Calculated properties

HSE06@PBE predicts that the cesium rubidium calcium chloride CsRbCa2Cl6 (space group #123) (at the lattice parameters of CsRbPb2Cl6) has a calculated Eg (direct) of 6.380 eV.
In the lab, SiC (3C, F-43m) shows a smallest direct gap of 6.0 eV (298 K). optB86b-vdW predicts that 8H-silicon carbide has a calculated Eg (direct) of 2.895 eV.
HSE06@PBE predicts that HfZr3O8 (space group P-4m2) (+3.6% shear strain between [110] and [001]) has a calculated Eg (direct) of 6.196 eV.
GW (G₀W₀@PBE) gives Ca2TiSiO6 (space group #123) a calculated Eg (direct) of 4.370 eV.
WC predicts that the yttrium gallium nitride YGa2N3 (space group #71) has a calculated Eg (direct) of 0.968 eV.
mBJ predicts that Sn2GeSiO8 (space group #47) (+1.6% [100] uniaxial strain) has a calculated Eg (direct) of 2.386 eV.
PBE+D3(BJ) predicts that W2MoS5Se (space group #8) (-2% [010] uniaxial strain) has a calculated Eg (direct) of 1.671 eV.
DFT-HSE06 gives the tin hafnium oxide SnHfO4 (space group #65) a calculated Eg (direct) of 4.049 eV.
HSE06@PBE predicts that Sn3GeSi2N8 (space group Imm2) (+1.12% shear strain between [001] and [010]) has a calculated Eg (direct) of 2.044 eV.
DFT-PBE gives the tantalum niobium oxide TaNbO4 (space group #113) (remark: doubtful: the gap is so narrow that the bands may be crossed or inverted) a calculated Eg (direct) of 0.280 eV.
When MgSe (zinc blende, F-43m) is measured, the band gap is 4.05 eV (300 K). HSE03 gives B1 magnesium selenide a calculated Eg (direct) of 3.416 eV.
HSE06@PBE gives the aluminum indium nitride Al3InN4 (space group #139) (-1.2% [001] uniaxial strain) a calculated Eg (direct) of 4.513 eV.
In experiments on unstrained Cs2LiYCl6 (Fm-3m), the band gap is 7.5 eV (estimate from optical spectroscopy). HSE06@PBE predicts that elpasolite Cs2LiYCl6 (space group Fm-3m) (-0.8% uniaxial strain along [001]) has a calculated Eg (direct) of 6.545 eV.
rev-vdW-DF2 predicts that GaB3N3As (space group #25) (under 2 GPa) has a calculated Eg (direct) of 0.880 eV.
DFT (LDA) predicts that a sheet of GeSb2Se4 (remark: doubtful: the gap is so narrow that the bands may be crossed or inverted) has a calculated Eg (direct) of 0.375 eV.
DFT-HSE06 gives the rubidium iron telluride RbFeTe2 (space group #15) (biaxially strained by +1.5% in the (100) plane) a calculated Eg (direct) of 1.522 eV and a max. atomic spin moment ms of 3.574 Bohr magnetons.
PBE0 predicts that Mo2S2SeTe (space group #156) (biaxially strained by -0.5% in the (0001) plane) has a calculated Eg (direct) of 2.349 eV.
HSE06@PBE gives Sn4S3Se5 (space group #8) (biaxially strained by -3% in the (010) plane) a calculated Eg (direct) of 1.026 eV.
DFT (LDA) gives K2AgAlCl6 (space group Fm-3m) (+0.8% biaxial strain in the (001) plane) a calculated Eg (direct) of 1.625 eV.
vdW-DF-cx predicts that SnSi3C4 (space group #156) (+3% biaxial strain parallel to (0001), zero out-of-plane strain) has a calculated Eg (direct) of 2.429 eV.
HSE06@PBE gives SnGe3Si12 (space group Cm) (+0.8% biaxial strain in the (100) plane) (remark: doubtful: the step to a band edge, which was taken from another method's bands, may not hold here) a calculated Eg (direct) of 0.965 eV.
PBE0@PBE predicts that LaYAl2O6 (space group R32) has a calculated Eg (direct) of 7.443 eV.
DFT-PBEsol predicts that HfZr2TiO8 (space group Pmm2) has a calculated Eg (direct) of 1.778 eV.
Experiment gives SnO2 (Pbcn) a band gap of 3.74 eV (film, optical transmission). DFT-PBEsol gives columbite-type tin dioxide a calculated Eg (direct) of 1.260 eV.